Within DFT (PBEsol), the point defect Sn$_{Sb}$ in ZrMgSb$_2$ [No. 166] (1/14 substitution) is found to have an a-axis length of 3.982 Å, a cell length c of 21.78 Å, a mean dopant-site bond length (CN = 6) of 2.947 Å and an atomic volume change ΔΩ/Ω$_0$ of -0.279 %.
In the lab, H4MnO2Cl2 (C2/m) shows a = 7.406, b = 8.803, c = 3.688 Å (298 K, X-ray powder diffraction, on the paper's own axes). Within DFT (PBEsol), H4MnO2Cl2 [C2/m] (remark: not the ground state) is found to have an a-axis length of 7.557 Å, a cell parameter along the b axis of 8.509 Å and a cell length c of 3.673 Å.
In2PSb [P3m1] was studied in DFT (PBE), where its a-axis length equals 4.436 Å and its cell length c equals 7.325 Å.
CdGeI4 [Pm] was studied in PBE+D3(BJ), where its a-axis length equals 7.293 Å, its cell parameter along the b axis equals 4.233 Å, its cell length c equals 20.59 Å, its ρ$_{calc}$ equals 5.430 g cm⁻³, its nearest-neighbor distance averaged over all atoms equals 2.999 Å and its angle between the a and c axes of the conventional cell equals 90.08 degrees.
In the lab, YOCl (P4/nmm) shows a = 3.89, c = 6.59 Å (PbFCl type). YOCl [No. 129] was studied in DFT (LDA), where its a-axis length equals 3.828 Å, its cell length c equals 6.484 Å, its ρ$_{calc}$ equals 4.907 g cm⁻³, its nearest-neighbor distance averaged over all atoms equals 2.458 Å and its shortest interatomic distance d$_{min}$ equals 2.212 Å.
SnCuO$_2$ [No. 99] was studied in rev-vdW-DF2, where its a-axis length equals 3.828 Å, its cell length c equals 4.369 Å, its ρ$_{calc}$ equals 5.558 g cm⁻³, its nearest-neighbor distance averaged over all atoms equals 2.025 Å and its mean interlayer d-spacing equals 4.369 Å.
Within r²SCAN+D3(BJ), Bi$_2$Sb$_2$S$_3$Se$_3$ [No. 8] is found to have an a-axis length of 6.955 Å, a cell parameter along the b axis of 4.013 Å, a cell length c of 19.14 Å, a ρ$_{calc}$ of 6.227 g cm⁻³, a nearest-neighbor distance averaged over all atoms of 2.804 Å and an average nearest-neighbor distance around Se (CN = 3) of 2.798 Å.
Al_Ge (site 2 of 4) in Ge4STeSe2 [Pm, monoclinic] (on 1 of 16 sublattice sites) was studied in rVV10, where its a-axis length equals 4.513 Å, its cell parameter along the b axis equals 3.951 Å, its cell length c equals 11.41 Å, its mean nearest-neighbor distance d$_{NN}$ of the dopant site equals 2.304 Å and its atomic volume change ΔΩ/Ω$_0$ equals -0.892 %.
Within PBE+D3(BJ), Pt5SSe7Te2 [Cm] is found to have an a-axis length of 20.64 Å, a cell parameter along the b axis of 3.812 Å, a cell length c of 8.235 Å and an angle between the a and c axes of the conventional cell of 108.2 degrees.
Bi substituting for Te in Sn2S3Te [R-3m] (1 in 4) was studied in DFT (PBEsol), where its a-axis length equals 7.709 Å, its cell length c equals 17.65 Å, its mean dopant-site bond length (CN = 3) equals 3.091 Å and its atomic volume change ΔΩ/Ω$_0$ equals -0.949 %.
Within DFT (r2SCAN), the point defect As$_{P}$ in Cs$_3$P$_2$Cl$_9$ [No. 164] (1/4 substitution) is found to have an a-axis length of 7.429 Å, a cell length c of 8.903 Å, a mean dopant-site bond length (CN = 3) of 2.386 Å and an atomic volume change ΔΩ/Ω$_0$ of 0.856 %.
The point defect Sb$_{Se}$ (site 4 of 5) in ordered Hf$_{0.2}$Ti$_{0.8}$Se$_2$ [No. 164] (with 3.33% antimony) was studied in PBE+D3(BJ), where its a-axis length equals 3.531 Å, its cell length c equals 29.47 Å, its mean dopant-site bond length (CN = 3) equals 2.788 Å and its atomic volume change ΔΩ/Ω$_0$ equals 0.118 %.